rutile OsO2, under biaxial strain of -4.5% in the (110) plane / PBE / computed band gap: 0.00 eV
hexagonal CdS / r²SCAN / computed smallest direct gap: 1.525 eV; vs observed: band gap = 2.42 eV